Calculated properties

Na2ZnSiSe4 (I-42m) / N12 / lowest ω_opt(Γ) (< 0 if imaginary) 62.49 1/cm / average ε_∞ 5.938 / long-wavelength refractive index n_∞ averaged over polarisation directions 2.437 / Δn (n_e − n_o) 0.299
orthorhombic Cs2HgFBr3 (No. 71) / DFT (PBEsol) (remark: without LO-TO splitting) / highest phonon wavenumber at q = 0 (without LO–TO splitting) 220 1/cm
tetragonal Co2AlSi (No. 123) / DFT-LDA (remark: doubtful: it includes the strain energy of another functional's geometry) / formation energy referenced to the Pm-3m phases of CoSi and CoAl -63.48 meV per atom
BaGe2Br6 (C2/m) / r2SCAN+rVV10 / average volume per atom 33.2 Å³ per atom
tetragonal BaY2Ag3 (No. 123) / WC / theoretical band gap E_g 0.00 eV
GaAl3BAs5 (R3m), -2.25% biaxial strain in the (0001) plane, other dimensions held / PET-OMat-S (machine-learned potential) (remark: without LO-TO splitting) / highest phonon wavenumber at q = 0 (without LO–TO splitting) 637 1/cm
rhombohedral CsAuF6 (cesium hexafluoroaurate(V)) (No. 166), under biaxial strain of +0.5% in the (0001) plane / PBE0-1/3+SOC / theoretical band gap E_g 6.46 eV
hexagonal Sc3Sn (No. 194) / DFT (r2SCAN) / formation energy -0.49 eV per atom
orthorhombic V3CrMo (No. 63) / DFT (r2SCAN) / crystal density 7.539 g cm⁻³ / lattice constant a 4.190 Å / unit-cell parameter b 14.85 Å / unit cell dimension c 4.258 Å / mean interatomic distance between chromium and its 8 nearest neighbouring atoms 2.574 Å / mean interatomic distance between molybdenum and its 8 nearest neighbouring atoms 2.573 Å
orthorhombic Na2AgBi (No. 63) / mBJ (remark: doubtful) / orientationally averaged effective hole mass (harmonic average) 0.604 m_e
orthorhombic MoWO5 (No. 38) / DFT (r2SCAN) / crystal density 6.511 g cm⁻³ / ⟨d_NN⟩ 1.892 Å / lattice constant a 3.780 Å / unit-cell parameter b 3.740 Å / unit cell dimension c 12.98 Å / mean Mo-site bond distance (CN = 6) 1.974 Å
Li3Sc3Ag3Al2Ga (Imm2) / hybrid DFT (HSE06) / average volume per atom 16.8 Å³ per atom
strontiofluorite (strontium difluoride), [001], [110] shear strain component = +3% / PET-MAD-S 1.6 (machine-learned potential) / E(ε) − E(0) 1.570 meV per atom / shear stress 1.042 GPa
hexagonal LiNbO2 (lithium niobite) (No. 194) / MN12-SX / theoretical band gap E_g 2.57 eV
hexagonal Mg3N2 (trimagnesium dinitride) (No. 194), (0001) plane strained biaxially by -2.25%, remaining dimensions unchanged / DFT (r2SCAN) (remark: without LO-TO splitting) / highest phonon wavenumber at q = 0 (without LO–TO splitting) 707 1/cm
hexagonal YTlSe2 (No. 194) / GLLB-SC / orientationally averaged effective hole mass (harmonic average) 0.314 m_e
BiSbSSe2 (C2/m) / r2SCANh / theoretical band gap E_g 0.57 eV
cubic V3Fe (No. 223), under biaxial strain of -0.75% in the (001) plane / DFT (r2SCAN) / average volume per atom 12.2 Å³ per atom
orthorhombic CaAg2 (No. 74) / DFT (r2SCAN) / average volume per atom 23.0 Å³ per atom; vs measured: volume 23.05 Å³/atom (diffraction)
hexagonal Nb4N2SnS (No. 187) / PET-OMat-S (machine-learned potential) / average volume per atom 14.9 Å³ per atom
triclinic AuGaTe2 (No. 1) / CAM-B3LYP / theoretical band gap E_g 3.20 eV
orthorhombic ScGaAlN3 (No. 44), +1.5% strain along [010], no Poisson relaxation / revPBE0 / theoretical smallest direct gap 4.136 eV
orthorhombic TiPdGeSi (No. 31) / hybrid DFT (HSE06) / average volume per atom 15.9 Å³ per atom
orthorhombic SrCaMgAsP (No. 36) / DFT (PBEsol) / bulk modulus 47 GPa